DFT results

Compound  Space group  Case  Method  Volume per atom [Å³/atom]  observed
tetragonal La1 Pd2 Si2  I4/mmm  -  r²SCAN  18.3  -
triclinic F48 Pb7 Rb24 Sn1  P1  ISPIN = 1  r²SCAN  20.4  -
orthorhombic O5 Ti2 V1  Cmcm  -  r2SCAN+U  11.6  -
triclinic Nb8 O48 Sb7 Ti8 Tl1  P1  -  r²SCAN  12.3  -
triclinic Ni5 O16 P4  P-1  -  r²SCAN  10.6  -
tetragonal Bi1 Br1 O2 Sn1  I4mm  -  r2SCAN+rVV10  19.8  -
monoclinic Cs1 Sb1 Se2  P21/c  -  r2SCAN+rVV10  35.3  volume = 35.65 Å³/atom (diffraction)
trigonal Ba1 Bi1 In1  P3m1  -  r2SCAN+rVV10  37.1  -
orthorhombic Sb1 Tb1 Te1  Pnma  -  r²SCAN  28.4  -
Ag8Cu8Hg8Ge7MoS32  I-4  -  r²SCAN  21.5  -
orthorhombic calcium orthostannate  Pbam  -  r²SCAN  13.0  volume = 13.02 Å³/atom (diffraction)
tetragonal Ag1 Cu1 Sn1 Te4 Zn1  I-4  -  r2SCAN+rVV10  29.9  -
hexagonal Ni3 S3 Tl1  P63/m  -  r²SCAN  18.6  -
tetragonal B2 Fe1 Rh5 Sc2  P4/mbm  -  r²SCAN  13.1  volume = 13.13 Å³/atom (diffraction)
monoclinic Ba2 Cr1 O5  C2/m  -  r²SCAN  18.1  -
orthorhombic Ba3 Mg1 O4  Pnma  -  r2SCAN+rVV10  17.8  -
tetragonal Ga3 Ge1 K1  I4mm  -  r2SCAN+rVV10  21.3  -
Li4Ti2V3O10  P-1  -  r2SCAN+U  9.6  -
monoclinic N5 Ti1 Zr4  C2/m  -  r²SCAN  11.6  -
SrIr2Ga3  P6/mmm  -  r²SCAN  18.4  -
monoclinic Mg3 Nb2 O8  C2/m  -  r²SCAN  11.8  -
Ca3Zn3Ga8  Immm  -  r²SCAN  18.8  -
tetragonal Ag3 Ga2 In1 Se6  I-4  -  r2SCAN+rVV10  25.5  -
wurtzite cadmium sulphide  -  -  r²SCAN  25.4  volume = 25.12 Å³/atom (diffraction)
α-manganese sesquioxide  Ia-3  -  r²SCAN  10.4  volume = 10.45 Å³/atom (diffraction)
orthorhombic Cu1 Sb1 Se1  Pnma  -  r2SCAN+rVV10  24.4  -
Ag2FeSnSe4  I-4  -  r²SCAN  26.4  -
orthorhombic Ir1 Mg1 Ni1  Imma  -  r2SCAN+rVV10  14.3  -
BaGe4O9  P321  -  r²SCAN  13.3  BaGe4O9 (P3): volume = 13.17 Å³/atom (diffraction)
Tl3InO6  R-3  -  r2SCAN+rVV10  14.3  -
Cd12Zn4TeSe15  R3m  -  r2SCAN+rVV10  27.1  -
orthorhombic Li1 O4 Si1 Tm1  Pnma  -  r²SCAN  11.6  -